Computed values

(001)-oriented AlLiO2 surface (space group #92), film thickness 6.3 Å / PET-MAD-S 1.6 (machine-learned potential) / surface energy σ: 1.79 J m⁻²
SnCuO2 (space group #99) / PBE+D3(BJ) / electronic density of states near the Fermi level (within about 0.2 eV): 0.380 states/eV per atom / average band velocity magnitude at EF: 3.594 10⁵ m/s
Mo6VTiN8 (space group #164) / WC (remark: doubtful: it includes the strain energy of another functional's geometry) / ΔH_mix relative to TiMo3N4 (P63/mmc) and VMo3N4 (P63/mmc): -0.432 meV per atom
NbYO4 (space group #119) / GGA-PBEsol / cell volume per atom: 14.5 Å^3/atom; vs observed: NbYO4 (C2/c): volume 12.22 Å³/atom (diffraction)